Calculated properties

Compound & Space group & System & Functional & Remark & Result & measured \\
\hline
1T-titanium diselenide & - & two-dimensional structure, 5 layers & rev-vdW-DF2 & - & density of states within about 0.2 eV of the Fermi energy 0.322 states/eV per atom & - \\
rock-salt InP & Fm-3m & - & GGA-PBEsol & - & density of states within about 0.2 eV of the Fermi energy 0.525 states/eV per atom; mean magnitude of the group velocity on the Fermi surface 7.479 10⁵ m/s & - \\
Co3Pd & Imm2 & (100) surface, 7.7 Å film & GGA-PBEsol & - & magnetic moment per atom 1.45 μB per atom & - \\
HfN2Ta (11-20) surface & P-6m2 & 6.1 Å film & vdW-DF2 & - & E_vac − E_F 3.80 eV & - \\
β-silicon nitride & P63/m & - & non-SCC DFTB (tight binding) & - & atomic volume 10.5 Å3/atom & volume = 10.39 Å³/atom (200 K, diffraction) \\
Bi2Ge2S5 & Cm & - & GGA-PBEsol & - & atomic volume 23.9 Å3/atom & - \\
HgMn2S3 (100) surface & Imm2 & 4.1 Å film & revPBE & - & ionisation energy 4.41 eV & - \\
magnesium aluminate spinel & Fd-3m & - & MS2 & doubtful: it includes the strain energy of another functional's geometry & formation energy from the elements -3.04 eV/atom & formation enthalpy = -2299 kJ/mol, or -3.404 eV/atom (298 K, NIST-JANAF thermochemical tables) \\
Al5P3As2 & Imm2 & - & GGA-PBEsol & - & unit cell dimension a 3.932 Å; b lattice parameter 19.65 Å; c 5.554 Å; calculated density 2.923 g cm⁻³; average nearest-neighbor distance 2.389 Å; closest atom–atom distance 2.373 Å & - \\
AlInGa2Zn2O8 & C2/m & - & MACE-MPA-0+D3(BJ) (machine-learned potential) & - & formation energy from the elements -2.10 eV/atom & - \\
Ag2CuS2TaTe2 & Cmm2 & - & GGA-PBE & - & formation energy from the elements -0.42 eV/atom & - \\
wurtzite MgO & P63mc & neutral Cu interstitial, 36-atom cell, O-rich & GGA-PBEsol & - & defect formation enthalpy ΔH_f 5.07 eV & - \\
Ga2SeTe & R3m & two-dimensional structure, 1 layer & DFT-LDA & - & energy of cleavage 0.17 J/m^2 & - \\
magnesium sulfide (MgS) & P63mc & neutral magnesium self-interstitial, 64-atom cell, S-rich & GGA-PBEsol & - & defect formation enthalpy ΔH_f 6.05 eV & - \\
tungsten mononitride (WN) & P63mc & - & GGA-PBEsol & - & atomic volume 11.6 Å3/atom & WN (P-6m2): volume = 10.23 Å³/atom (diffraction) \\
VW2Si6 & C2/m & - & MACE-MPA-0 (machine-learned potential) & without LO-TO splitting & maximum zone-center phonon frequency (no LO-TO splitting) 392 cm-1 & - \\
ZrAl3-type Pd3Tl & - & neutral thallium antisite on the palladium site (site 3 of 3), 32-atom cell & r2SCAN+D3(BJ)-ATM & - & density of states within about 0.4 eV of the Fermi energy 0.340 states/eV per atom & - \\
Ti4CN & Cmmm & neutral Ti vacancy (next to 1 C and 2 N), 24-atom cell & DFT-LDA & - & average outward displacement of the defect's nearest neighbors 0.051 Å; largest displacement magnitude among host-lattice atoms 0.118 Å & - \\
zinc-blende AlP & F-43m & (110) surface, 3.8 Å film & DFT-LDA & - & ionisation energy 6.20 eV & - \\
TaNb3P4 & C2 & - & PET-MAD-S 1.6+D3(BJ) (machine-learned potential) & - & atomic volume 15.6 Å3/atom & - \\
Al2FeIr (110) surface & Fm-3m & 4.1 Å film & GGA-PBEsol & - & average nearest-neighbor distance 2.570 Å; height difference between the highest and lowest nuclei in the film 2.599 Å; closest atom–atom distance 2.568 Å & - \\
BaBiLa (010) surface & Imm2 & 7.8 Å film & GGA-PBE & - & calculated band-gap energy 0.00 eV & - \\
AlInPSb & Pmm2 & neutral vacancy on the aluminum sublattice, 32-atom cell & GGA-PBEsol & doubtful: the moment doesn't fit the electron count, so bands are partly filled on this k-mesh & total magnetic moment per cell 0.606 μB; maximum spin magnetic moment on a single atom 0.051 μB & - \\
NbWS2Se2 & P-6m2 & Sb substituting for W, 25% Sb & GGA-PBE & doubtful & density of states within about 0.4 eV of the Fermi energy 0.539 states/eV per atom & - \\
AsInS4 & P2/m & two-dimensional structure, 2 layers & PBE+D3(BJ) & - & average nearest-neighbor distance 2.450 Å; z_max − z_min of the atomic positions 8.463 Å; average layer-to-layer distance 5.544 Å & - \\
Sn3SeTe2 & C2/m & (010) surface, 13.1 Å film & GGA-PBEsol & - & conduction band minimum below the vacuum level 4.09 eV & - \\
Li3NbTe4 & P-43m & - & GGA-PBE & - & hole eff. mass (directional harmonic avg.) 1.138 m₀; G_Hill 4.87 GPa; E_Hill 12.31 GPa; elastic stiffness coefficient c11 21.98 GPa; elastic stiffness coefficient c12 2.11 GPa; elastic stiffness coefficient c44 2.89 GPa & - \\
AlAs4Ga3 (010) surface & Cm & 7.9 Å film & PBE0@PBE & - & ionisation energy 5.98 eV & - \\
xenotime-type lutetium phosphate (110) surface & - & 4.8 Å film & PET-OMat-S (machine-learned potential) & - & surface energy σ 0.87 J/m^2 & - \\
AgAs2LiSn & P-4m2 & - & r2SCAN meta-GGA & - & density of states within about 0.4 eV of the Fermi energy 0.125 states/eV per atom & - \\
Ga2In2SSe3 & Cm & two-dimensional structure, 2 layers & HSE06@PBE & doubtful & ionisation energy 6.35 eV & - \\
alpha-Ga2O3 & R-3c & (0001) surface, 11.2 Å film & DFT-LDA & - & calculated band-gap energy 2.78 eV & bulk Ga2O3 (α, corundum, R-3c): band gap = 5.1 eV \\